Computed values

crystal  symmetry  case  functional  remark  result  experimental value
MgZnO2  P3m1, trigonal  +1% biaxial strain in the (0001) plane  HSE06@PBE  -  calculated band gap 3.70 eV  MgZnO2 (alloy, P63mc): band gap = 4.5 eV (film)
Sr2NbHfO6  P4/mmm, tetragonal  -  MACE-MPA-0 (machine-learned potential)  -  volume 13.9 Å³/atom  -
MnNi3  P4/mmm  +1.6% uniaxial strain along [001], other dimensions held  DFT-PBE  -  net moment 0.00 μB/atom  unstrained MnNi3 (Cu3Au type, Pm-3m): saturation moment per atom = 1.1 μB (0 K, ordered state)
smithsonite (ZnCO3)  -  +1.5% biaxial strain in the (0001) plane  DFT-PBEsol  -  lattice constant a 4.735 Å; lattice constant c 14.65 Å; density 4.391 g/cm³; mean distance to the nearest neighbour 1.461 Å; shortest distance from Zn to its first shell of neighbours 2.123 Å; longest distance from Zn to its first shell of neighbours 2.123 Å  unstrained ZnCO3 (R-3c): density = 4.4 g/cm³ (298 K); unstrained ZnCO3 (calcite type (smithsonite), R-3c): a = 4.653, c = 15.025 Å (299 K, X-ray diffraction)
Ga2SbAs  P3m1  +3% biaxial strain in the (0001) plane  PET-MAD-S 1.6 (machine-learned potential)  -  volume 27.1 Å³/atom  -
anti-NiAs-type NbN  -  -  DFT-PBEsol  -  volume 10.4 Å³/atom  volume = 10.55 Å³/atom (diffraction)
TaGe  F-43m  -  LDA (VWN)  -  density of states within about 0.2 eV of the Fermi level 0.846 states/eV per atom; mean Fermi velocity 3.769 10⁵ m/s  -
Sb2Te3  Pnma, orthorhombic  -  MACE-MPA-0+D3(BJ) (machine-learned potential)  -  energy of formation -0.08 eV/atom  Sb2Te3 (rhombohedral, R-3m): formation enthalpy = -56.5 kJ/mol (298 K)
MgPb2S2Se  Imm2  -3% biaxial strain in the (001) plane  PBE+D3(BJ)  -  calculated band gap 0.18 eV  -
Zn4SeTe3  P4mm, tetragonal  -  DFT (LDA)  -  volume 24.9 Å³/atom  -
Ti3NbAl2C2  P-3m1, trigonal  P-3m1 order with 0% unlike pairs  DFT-PBE  doubtful: it includes the strain energy of another functional's geometry  energy of formation -0.68 eV/atom  -
V2S2SeTe  P3m1, trigonal  -  rev-vdW-DF2  -  density 5.196 g/cm³; mean distance to the nearest neighbour 2.433 Å; lattice constant a 3.309 Å; lattice constant c 12.56 Å; mean distance from the V site to its 6 nearest neighbours 2.478 Å  -
ThFe2  Fd-3m, cubic  at 3 GPa  DFT (LDA)  -  density of states within about 0.2 eV of the Fermi level 1.459 states/eV per atom; spin polarisation near the Fermi level -54.29 %; largest spin moment on one atom 1.639 μB  -
TiNbS4  P-6m2, hexagonal  -  GFN1-xTB (tight binding)  -  lowest optical phonon at the zone centre (negative if imaginary) -33.74 cm⁻¹  -
LaNiLi  P-62m, hexagonal  -  DFT-PBEsol  -  density of states within about 0.2 eV of the Fermi level 0.626 states/eV per atom  -
MnNiAgAl  P4mm, tetragonal  -  DFT-PBE  -  density 7.398 g/cm³; mean distance to the nearest neighbour 2.570 Å; lattice constant a 2.819 Å; lattice constant c 7.020 Å; mean distance from the Al site to its 12 nearest neighbours 2.632 Å  -